Computed values

Task: estimate the HSE06 hybrid DFT result for a neutral O vacancy in Li2MgZrO4 in I-4m2 (O-rich).
Answer: ΔEf 6.86 eV

Task: estimate the r2SCAN meta-GGA result for Cs2O4PbTi in R-3m.
Answer: modulus of rigidity 12 GPa and Young's modulus 31 GPa

Q: What does r2SCAN meta-GGA give for O13Pb3Ta4 in R3m?
A: The ΔEf is -2.63 eV per atom.

Task: estimate the HSE06 hybrid DFT result for gadolinium vanadate (GdVO4) in Ia-3d.
Answer: calculated band gap Eg 4.08 eV

Q: What does r2SCAN+rVV10 give for a (110)-oriented surface of rubidium germanium chloride (RbGeCl3) in Pna21?
A: The E_surf is 0.15 J m⁻².

Task: estimate the r2SCAN meta-GGA result for a Ca3Mg8Rh4(311) slab in Fm-3m.
Answer: E_surf 1.00 J m⁻²

Task: estimate the r2SCAN meta-GGA result for Ba2In2O5 in Ima2.
Answer: ionisation energy of a hydrogen-like donor 24.2 meV, donor Bohr radius 20.8 Å and effective static dielectric constant seen by a point charge 14.2

Task: estimate the r2SCAN meta-GGA result for a Ca3Hf2O7(100) slab in Cmc21.
Answer: ionisation potential from a semi-local functional 4.98 eV and CBM depth below vacuum (semi-local functional) -0.06 eV

Task: estimate the r2SCAN meta-GGA result for the (100) surface of TaMnSb in F-43m.
Answer: E_surf 1.86 J m⁻²

Q: What does r2SCAN meta-GGA give for zinc telluride (ZnTe)?
A: The bulk modulus B is 50 GPa.
Experimentally, ZnTe (F-43m) has a bulk modulus of 51 GPa.

Q: What does HSE06 hybrid DFT give for MgAl3As3Te in Pca21?
A: The calculated band gap Eg is 2.39 eV.

Q: What does HSE06 with spin-orbit coupling where it matters, averaged at 300 K, over all directions give for Be2SeTe in Pna21 (carriers: holes)?
A: The HSE06 mean hole effective mass mh* is 0.52 m₀.

Task: estimate the r2SCAN meta-GGA result for CaCu4Pt in P-6m2.
Answer: D_calc 8.82 g/cm3, signed distance to the hull of all other phases (positive above) 25 meV atom⁻¹, cohesive energy per atom 4.21 eV per atom and Fermi-level density of states 0.28 per eV per atom

Task: estimate the r2SCAN meta-GGA result for CaO4Sr in P2/c.
Answer: cell volume per atom 13.2 Å3/atom

Task: estimate the r2SCAN meta-GGA result for a Ge3Ni16Si4Ta6(110) slab in I4/mmm (NSP calculation).
Answer: E_surf 2.54 J m⁻²

Task: estimate the r2SCAN+rVV10 result for a neutral Ag vacancy in Ca3Ag2Sn2P4 in P-3m1.
Answer: net moment change per monovacancy (ΔM_vac) 0.00 μB